Calculated properties

CaIrO3-type diiron trioxide ((010) biaxial strain, ε = +2.4%) was studied in r2SCAN, where its calculated band-gap energy equals 0.00 eV. As measured, Fe2O3 (α) has a band gap of 2.2 eV (n-type).
Sr4BaS5 (I4/mmm) was studied in DD-PBE0, where its calculated band-gap energy equals 3.72 eV.
Within PBEsol+DMFT, Mn3Si (Fm-3m) (+0.5% uniaxial strain along [111]) is found to have a calculated band-gap energy of 0.00 eV. Experiment gives unstrained Mn3Si (Fm-3m) a band gap of 0 eV (a metal, no gap).
C6 V1 Zr5 (C2/m) was studied in rMS-RPBEl, where its calculated band-gap energy equals 0.00 eV.